Compound	Space group	System	expt.	Theory	Remark	Result
MoSi2-type Hf2Cu(001) slab	-	5.6 Å thick layer	-	r²SCAN	doubtful: it includes the strain energy of another functional's geometry	surface energy γ 2.7 J m-2
rocksalt YN(001) slab	#225	12.3 Å thick layer	-	GGA-PBE	-	average nearest-neighbor distance ⟨dNN⟩ 2.376 Å; vertical distance between the film's topmost and bottommost nuclei 9.679 Å; minimum atomic pair distance r_min 2.347 Å
TiSnS2Se2	#156	S_Sn^0 defect, 24-atom cell, chemical potentials of the pure elements	-	rev-vdW-DF2	-	E_f 1.9 eV
Mg-Al compound MgAl2	#65	V_Al^0 defect (site 2 of 3), 36-atom simulation cell, Mg-rich chemical potentials	-	PET-MAD-S 1.6 (machine-learned potential)	-	E_f 0.6 eV
wolframite NiWO4(001) slab	-	7.3 Å thick layer	-	GGA-PBEsol	not the ground state	average nearest-neighbor distance ⟨dNN⟩ 1.843 Å; vertical distance between the film's topmost and bottommost nuclei 6.542 Å; minimum atomic pair distance r_min 1.768 Å
zinc-blende CdTe	F-43m	(110) surface, 18.4 Å film	ionisation energy 5.78 eV ((110) face)	r²SCAN	-	E_vac − E_VBM 5.5 eV
TiHfCN	I-4m2	neutral N vacancy (next to 4 Hf and 2 Ti), 32-atom cell	-	r²SCAN	-	mean outward relaxation of the nearest neighbours around the defect 0.052 Å; largest displacement of a host atom 0.056 Å
GaAl2Sb3 (gallium aluminum antimonide)	#44	(010) slab, 13.0 Å thick layer	-	r²SCAN	doubtful: it includes the strain energy of another functional's geometry	surface energy γ 0.7 J m-2
Hf2ZrTiS8 (hafnium zirconium titanium sulfide)	#10	-	-	HSE	-	theoretical direct gap Eg,dir 1.448 eV
SrCaH4	Pmc21	(010) surface, 6.9 Å film	-	GGA-PBEsol	-	E_vac − E_VBM 4.0 eV
Co-Pt-Ni compound CoPt2Ni	#47	(110) slab, 4.3 Å thick layer	-	GGA-PBEsol	-	surface energy γ 2.1 J m-2
Ti2Cl3I3	#6	-	-	r²SCAN	-	total magnetic moment per atom 0.0 Bohr magnetons per atom
Al4P3As	R3m	neutral P vacancy (site 2 of 6), 48-atom cell, from the pure elements	-	PET-OMat-S (machine-learned potential)	-	E_f 3.9 eV
MnP2SnS6	C2	sheet, 2 layers	-	r2SCAN+rVV10	-	electron affinity 4.1 eV
alpha-CsCl(110) slab	#221	14.1 Å thick layer	-	PET-OMAD-S (machine-learned potential)	-	surface energy γ 0.2 J m-2
BiSbCr2O6	R3	-	-	MACE-MPA-0 (machine-learned potential)	doubtful: the cell and its end members may not have kept one structure	energy of mixing ΔE_mix (reference states: BiCrO3 and SbCrO3, both in space group R32) -2.929 meV atom⁻¹
MoWSe4 (molybdenum tungsten selenide)	#187	V_Se^0 defect (next to 3 W), 24-atom cell, chemical potentials of the pure elements	-	PET-OMat-S+D3(BJ) (machine-learned potential)	-	E_f 3.4 eV
InGa4P5 (indium gallium phosphide)	#8	V_P^0 defect (site 4 of 5), supercell of 30 atoms	-	GGA-PBE	-	theoretical E_gap (HOMO-LUMO) 0.000 eV
Al-Cu compound Al2Cu	-	(110)-oriented slab, thickness ≈ 12 Å, Sn substituted for the outermost Al	-	GGA-PBEsol	-	density of states within about 0.2 eV of the Fermi energy 0.321 states/eV per atom
Ge3Si2	#160	P_Ge defect (site 1 of 6), 16.7% P-doped	-	GGA-PBE	doubtful: the k-mesh, or the interpolation on it, may be too coarse	lattice constant a 4.007 Å; c-axis length 47.45 Å; average nearest-neighbor distance at the 4-coordinate dopant site 2.387 Å; ΔV_atom/V_atom -1.463 %
β-Si3N4(0001) slab	#176	5.9 Å thick layer	Si3N4 (amorphous): electron affinity 2 eV	HSE06@PBE	-	electron affinity 3.4 eV
MoWHO5	Cm	close pair	-	GGA-PBE	-	energy change ΔE on forming the pair from isolated defects 0.139 eV
HfZrS4 (hafnium zirconium sulfide)	#12	2D sheet, 1L	-	HSE06@PBE	-	electron affinity 4.9 eV
WMoTe4 (tungsten molybdenum telluride)	#31	-	-	PBE+D3(BJ)	-	density of states within about 0.4 eV of the Fermi energy 0.335 states/eV per atom